Simulation summary

Task: estimate the DFT-HSE06 result for Al4 Cu1 Ge2 Y1 in R-3m, No. 166.
Answer: V/N 18.8 Å³/atom

Q: What does DFT-PBEsol give for Cd1 Mg2 O7 Zn4 in R3m, No. 160 (uniaxial strain ε = -1.5% along [0001])?
A: The V/N is 12.3 Å³/atom.

Task: estimate the DFT-HSE06 result for CaAg2Si2 in I4/mmm (+1.2% biaxial strain in the (100) plane).
Answer: V/N 19.5 Å³/atom

Q: What does PET-OMat-S (machine-learned potential) give for Cu1 P2 U1 in I4/mmm, No. 139 (+1.5% (001) biaxial strain)?
A: The V/N is 16.7 Å³/atom.

Task: estimate the MACE-MPA-0 (machine-learned potential) result for Ag2 Al1 Sb1 Se4 in Ama2, No. 40.
Answer: V/N 28.5 Å³/atom

Q: What does DFT-PBEsol give for As7 B2 Ga1 In4 in Imm2, No. 44?
A: The V/N is 22.5 Å³/atom.

Task: estimate the DFT-r2SCAN result for Ge4 Ir4 Zr3 in Immm, No. 71.
Answer: V/N 16.7 Å³/atom

Q: What does PET-MAD-S 1.6 (machine-learned potential) give for Ag6BiSbS4Se4 in P1?
A: The V/N is 25.6 Å³/atom.

Task: estimate the Stillinger-Weber (force field) result for Cd4 S2 Se1 Te1 in Pmm2, No. 25.
Answer: V/N 27.6 Å³/atom

Task: estimate the DFT-PBEsol result for K2SnCl4I2 in I4/mmm.
Answer: V/N 32.4 Å³/atom

Q: What does DFT-r2SCAN give for Nb2 Pd1 Ta8 in C2/m, No. 12 (uniaxial strain ε = +0.8% along [010])?
A: The V/N is 17.8 Å³/atom.

Q: What does MACE-MPA-0 (machine-learned potential) give for TaNb2Ru8Co in Cm (-1% biaxial strain in the (001) plane)?
A: The V/N is 14.6 Å³/atom.

Q: What does PET-OMat-S (machine-learned potential) give for Ir2SnPb7 in Cm (+1% biaxial strain in the (001) plane)?
A: The V/N is 27.2 Å³/atom.

Q: What does PET-OMat-S (machine-learned potential) give for Al4 Cu2 Rh1 in C2/m, No. 12?
A: The V/N is 14.1 Å³/atom.

Task: estimate the DFT-PBEsol result for Rh2Pd2SbAs in P4mm.
Answer: V/N 16.2 Å³/atom

Q: What does N12 give for Cd3 Hf5 in P4/mmm, No. 123?
A: The V/N is 21.0 Å³/atom.

Task: estimate the r2SCAN+D3(BJ) result for Bi2 Se3 in C2/m, No. 12 (under 1 GPa pressure).
Answer: V/N 27.7 Å³/atom
Experiment gives Bi2 Se3 (R-3m) at ambient pressure a volume of 28.38 Å³/atom (diffraction).

Task: estimate the DFT-r2SCAN result for As2 Hf1 Ni2 in I4/mmm, No. 139.
Answer: V/N 14.8 Å³/atom

Task: estimate the WC result for rutile TiO2 in P42/mnm.
Answer: V/N 10.4 Å³/atom
Measurements on it find a volume of 10.39 Å³/atom (diffraction).

Task: estimate the PET-OMAD-S+D3(BJ) (machine-learned potential) result for C24H28N2O4 in C2/c, No. 15 (under 3 GPa pressure).
Answer: V/N 7.5 Å³/atom
Experimentally, C24H28N2O4 (C2/c) at ambient pressure has a volume of 9.47 Å³/atom (173 K, diffraction).

Q: What does DFT-HSE06 give for Mg1 Pd5 in P-62m, No. 189?
A: The V/N is 15.2 Å³/atom.

Task: estimate the r2SCAN+rVV10 result for Mn1 Se2 in P-3m1, No. 164 (parallel magnetic moments).
Answer: V/N 20.9 Å³/atom
Experiment gives Mn1 Se2 (Pa-3) a volume of 22.02 Å³/atom (diffraction).

Q: What does DFT-PBEsol give for Mn5 Ta4 V1 in P4/mmm, No. 123?
A: The V/N is 13.4 Å³/atom.

Task: estimate the PET-MAD-S 1.6 (machine-learned potential) result for B3 MgTe.
Answer: V/N 33.7 Å³/atom
Measurements on MgTe (P63mc) find a volume of 33.00 Å³/atom (diffraction).

Task: estimate the PET-OMAD-S (machine-learned potential) result for AgAu5Sn4Sb4 in P-1 (at 2 GPa).
Answer: V/N 23.2 Å³/atom

Q: What does DFT-r2SCAN give for Co4 Cu4 Ru1 in I4/mmm, No. 139?
A: The V/N is 11.6 Å³/atom.

Q: What does SevenNet-l3i5 (machine-learned potential) give for Co2 Hf1 Pd2 Zn2 Zr1 in P-4m2, No. 115?
A: The V/N is 15.3 Å³/atom.

Q: What does DFT-PBEsol give for TaMo3Ru10Co2 in I4/mmm (at 7.5 GPa)?
A: The V/N is 13.2 Å³/atom.

Q: What does DFT-PBEsol give for Au1 Na1 Se2 Te1 in C2/c, No. 15?
A: The V/N is 25.9 Å³/atom.

Q: What does DFT-r2SCAN give for L12 CoNi3?
A: The V/N is 10.7 Å³/atom.

Q: What does DFT-r2SCAN give for Al1 As3 Ga2 in I-4m2, No. 119 (+1.2% (001) biaxial strain)?
A: The V/N is 23.1 Å³/atom.

Task: estimate the MACE-MPA-0 (machine-learned potential) result for C1 In2 Mo2 in P63/mmc, No. 194 (+1% (0001) biaxial strain).
Answer: V/N 16.7 Å³/atom